DFT results

According to DFT (PBEsol), La3FeGaS7 (P63) (no spin) has a volume of 21 Å^3/atom. Experimentally, La3FeGaS7 (P63) has a volume of 22.52 Å³/atom (173 K, diffraction). At the DFT (r2SCAN) level, CoV$_{2}$Si$_{2}$ (No. 127) shows a volume of 13 Å^3/atom. At the DFT (PBEsol) level, ScAgCuAl (No. 216) (remark: without LO-TO splitting) shows a highest Γ-point phonon frequency of 260 cm⁻¹. According to SCAN, BaCaAl$_{4}$Se$_{4}$Te$_{4}$ (No. 21) has a ΔE$_{f}$ of -1.2 eV atom⁻¹. At the DFT (r2SCAN) level, NaFeP (No. 129) (external pressure of 4.5 GPa) shows a density of electronic states g(E) within roughly 0.2 eV on either side of the Fermi level of 0.373 states/eV per atom. At the EAM (force field) level, NiCuAl$_{4}$ (No. 156) ((10-10) plane strained biaxially by -2%) shows a volume of 15 Å^3/atom. According to hybrid DFT (HSE06), Cu3PSSe3 (Cm) has a theoretical band gap of 1.5 eV. According to DFT (r2SCAN), RhCuAl3 (I4mm) has an a of 3.146 Å, a c-axis lattice parameter of 13.84 Å, a mass density of 5.998 g/cm³ and an average distance from each atom to its closest neighbor of 2.570 Å.